Calculated properties

WRu2Cu (P4/mmm), at the lattice parameters of WPt2Cu; r²SCAN (remark: doubtful); mean Fermi velocity: 3.608 10⁵ m/s
TiZrGe (I4/mmm); HSE12+SOC; density of states within about 0.2 eV of the Fermi level: 0.467 states/eV per atom
YAsO2F2 (P-4m2); HSE (remark: doubtful: it includes the strain energy of another functional's geometry); formation energy: -2.54 eV/atom
KLi2AsS4 (I-42m); DFT-LDA; volume: 20.7 Å³/atom
Hg3Zn2Te5 (I-4m2), +2.4% uniaxial deformation along [001], cell otherwise fixed; Stillinger-Weber (force field); lowest optical phonon at the zone centre (negative if imaginary): 31.67 cm⁻¹
Zr3Co4Ge4 (Immm), -2.4% biaxial strain parallel to (001), zero out-of-plane strain; DFT-LDA; density of states within about 0.4 eV of the Fermi level: 0.698 states/eV per atom
AuIn2 (Fm-3m), +1.6% uniaxial strain along [111]; PBEsol+SOC (remark: without LO-TO splitting); highest zone-center phonon frequency: 123 cm-1
AgCu5 (P4/mmm); r2SCAN+SOC; computed band gap: 0.00 eV
MoPt2-type VNi2, -1.6% biaxial strain parallel to (010); r²SCAN; lattice constant a: 2.463 Å; lattice constant b: 3.608 Å; lattice constant c: 7.416 Å; density: 8.485 g/cm³; mean distance to the nearest neighbour: 2.454 Å; shortest distance from Ni to its first shell of neighbours: 2.454 Å; vs experiment: VNi2 (Immm): a = 2.559, b = 3.549, c = 7.641 Å (diffraction, on the paper's own axes)
Mo3SSe4Te (Cm), -3.6% biaxial strain parallel to (100), zero out-of-plane strain; rVV10; computed band gap: 0.73 eV
Ni2AlGa (P4/mmm), on the lattice of Pd2AlGa; r²SCAN; density of states within about 0.2 eV of the Fermi level: 0.500 states/eV per atom; mean Fermi velocity: 6.141 10⁵ m/s; largest spin moment on one atom: 0.000 μB
Nb3Mo (Fm-3m); GGA-PBEsol; phonon-limited resistivity at 300 K: 9.4 μΩ cm